Calculations on B19 WIr [Pmma] (+1.5% biaxial strain in the (001) plane) with PBE yield a cell volume per atom of 15 Å³/atom. Measurements on unstrained WIr (Pmma) find a volume of 14.78 Å³/atom (diffraction).
With PBEsol, we obtain for antiperovskite Sc3InN [Pm-3m] a cell volume per atom of 17 Å³/atom. In the lab, it shows a volume of 17.60 Å³/atom (diffraction).
With vdW-DF, we obtain for B2 TlCa a cell volume per atom of 31 Å³/atom. In experiments on it, the volume is 28.47 Å³/atom (diffraction).
Calculations on Li3AgCl4 [Pm-3m] with optB88-vdW yield a cell volume per atom of 19 Å³/atom.
Calculations on Ca₄Te₃S [#221] with PBEsol yield a cell volume per atom of 29 Å³/atom.
With PET-OMAD-S (machine-learned potential), we obtain for TiSi3C4 [P3m1] a cell volume per atom of 11 Å³/atom.
With PBE+D3(BJ), we obtain for ZnMgO₂ [#166] (biaxial ε_∥ = +1.5%, (0001) plane) a cell volume per atom of 10 Å³/atom.
With MACE-MPA-0 (machine-learned potential), we obtain for cuprite (Cu₂O) (pressurized to 15 GPa) a cell volume per atom of 12 Å³/atom. As measured, Cu2O (Pn-3m) at ambient pressure has a volume of 12.97 Å³/atom (diffraction).
With PET-OMAD-S (machine-learned potential), we obtain for HgZn2S3 [P3m1] a cell volume per atom of 21 Å³/atom.
With SCAN, we obtain for Sn3SiO8 [Immm] a cell volume per atom of 11 Å³/atom.
With PBEsol, we obtain for Cu [#225] (pressurized to 12 GPa) a cell volume per atom of 11 Å³/atom. Experiment gives Cu (Fm-3m) at ambient pressure a volume of 11.81 Å³/atom (diffraction).
With GFN1-xTB (tight binding), we obtain for AlGaP₂ [#160] a cell volume per atom of 22 Å³/atom.